When GaAlP₂ in #115 is calculated with Boltzmann equation in r2SCAN, the share of the lattice thermal conductivity that is tunnelling between modes at 300 K by the Boltzmann equation in r2SCAN is 0.10 %, the ratio of the best direction's lattice thermal conductivity to the worst's at 300 K by the Boltzmann equation in r2SCAN is 1.32, the lattice thermal conductivity in its worst direction at 300 K by the Boltzmann equation in r2SCAN is 43.36 W/(m K), the mean width of the phonons, as a share of their frequency, at 300 K by the Boltzmann equation in r2SCAN is 0.44 % and the mean lattice thermal conductivity in r2SCAN at 300 K is 52.6 W/(m K).

When rosiaite-type strontium metaantimonate is calculated with hybrid DFT (HSE06), the calculated band gap is 4.83 eV. Experiment gives it a band gap of 5.0 eV (powder, optical).

When CsCu₂TaSe₄ in #40 is calculated with DFT (r2SCAN), the net moment is 0.00 μB/atom.

We ran DFT (r2SCAN) on LiCuIn₂Se₄ in #82 and found that its volume is 25.3 Å³/atom.

We ran DFT (r2SCAN) on Ta₂NbC₂ in #15 and found that its bulk modulus is 255 GPa.

We ran an optimally tuned hybrid with spin-orbit coupling on In₇GaP₈ in #216 and found that its calculated band gap is 1.42 eV.

We ran Boltzmann equation in the hybrid HSE06 on Mo2O3 in R-3c (remark: without scattering by spins, k-mesh untested) and found that its ratio of the best direction's lattice thermal conductivity to the worst's at 300 K by the Boltzmann equation in HSE06 is 3.39, its lattice thermal conductivity in its worst direction at 300 K by the Boltzmann equation in HSE06 is 4.28 W/(m K) and its mean lattice thermal conductivity in HSE06 at 300 K is 7.7 W/(m K).

When La6ZnSi2 in Immm is calculated with revTPSS, the volume is 29.1 Å³/atom.

We ran DFT (PBEsol) on RbAu₃Sn₄ in #123 and found that its resistivity at 300 K of a square wire 8 nm wide is 33.9 μΩ cm.

We ran Boltzmann equation in r2SCAN+rVV10 on La2GeCl2 in P-3m1 and found that its share of the lattice thermal conductivity that is tunnelling between modes at 300 K by the Boltzmann equation in r2SCAN is 3.83 %, its ratio of the best direction's lattice thermal conductivity to the worst's at 300 K by the Boltzmann equation in r2SCAN is 1.69, its lattice thermal conductivity in its worst direction at 300 K by the Boltzmann equation in r2SCAN is 1.84 W/(m K), its mean width of the phonons, as a share of their frequency, at 300 K by the Boltzmann equation in r2SCAN is 2.12 % and its mean lattice thermal conductivity at 300 K by the Boltzmann equation in r2SCAN is 2.70 W/(m K).

We ran DFT (r2SCAN) on TiP in Fm-3m and found that its bulk modulus is 143 GPa.

When La₂Cu₂O₅ in #55 is calculated with r2SCAN+U, the largest atomic moment is 0.59 μB, the magnetisation is 0.00 T and the lead of parallel spins over the best other order is -161 meV per magnetic atom.